Formula  Space group  Case  Functional  Remark  Result  expt.
Ta₂Ru₅Co  P4/mmm  -  DFT (PBEsol)  -  density of electronic states g(E) within roughly 0.4 eV on either side of the Fermi level 1.118 states/eV per atom; modulus of rigidity (Hill average) 134.9 GPa; VRH-averaged elastic modulus E 351.8 GPa; elastic stiffness constant C11 412.6 GPa; elastic stiffness constant C12 231.1 GPa; elastic stiffness constant C13 249.6 GPa  -
Ti5Se4  I4/m  Si substituting for Ti (12-fold site), 1 in 15  SOGGA11  doubtful: it includes the strain energy of another functional's geometry  ΔE_sub 1.49 eV  -
Hf₂Zr₂TaSe₁₀  P-3m1  -  HSE06+D3(BJ)  -  density of electronic states g(E) within roughly 0.4 eV on either side of the Fermi level 0.184 states/eV per atom  -
Rb₂ZrSb₂  Ibam  -  DFT (r2SCAN)  doubtful  CBM effective mass 1.36 mₑ  -
Ti₂MnTe₆  C2/m  sheet, layer number N = 1  r2SCAN+rVV10  -  net magnetic moment μ 0.37 μB/atom  -
chalcopyrite CuAlTe₂  -  -  evGW@r2SCAN  -  calculated largest gap near EF 1.958 eV; calculated HOMO-LUMO gap 1.958 eV  band gap 2.06 eV
TaCrN  P31m  -  DFT (PBEsol)  -  elastic stiffness constant C33 432.6 GPa; elastic stiffness constant C44 167.4 GPa; Poisson's ratio (Hill) 0.294; polycrystalline longitudinal elastic wave velocity vl 6.337 km s⁻¹; shear sound speed (polycrystalline) 3.421 km s⁻¹; Debye temperature from elastic constants 506.9 K  -
Fe2CoNi9  P4/mmm  -  DFT (PBEsol)  -  density of electronic states g(E) within roughly 0.4 eV on either side of the Fermi level 1.066 states/eV per atom; spin polarization near the Fermi level -67.33 %; highest spin moment of any atom 2.850 Bohr magnetons  -
Au10Zn2Bi  P-1  neutral Zn vacancy, 26-atom cell  HSEsol  -  density of electronic states g(E) within roughly 0.4 eV on either side of the Fermi level 0.302 states/eV per atom  -
Fe  -  (0001) film, ca. 8 Å thick, outermost iron exchanged for indium  PBEsol+DMFT  -  largest long-lived d-shell local moment in the paramagnetic state 0.755 Bohr magnetons; largest instantaneous d-electron local moment 1.929 Bohr magnetons; effective mass enhancement 1.892  -
Pb₄S₃  C2/m  -  DFT (r2SCAN)  -  calculated E_gap 0.00 eV  -
ZnSnO₃(010) surface  Pnc2  7.8 Å thick film  DFT (PBEsol)  -  calculated minimum direct energy gap 1.012 eV  bulk ZnSnO3 (R-3): optical gap 3.7 eV (at an unstated temperature, by optical absorption)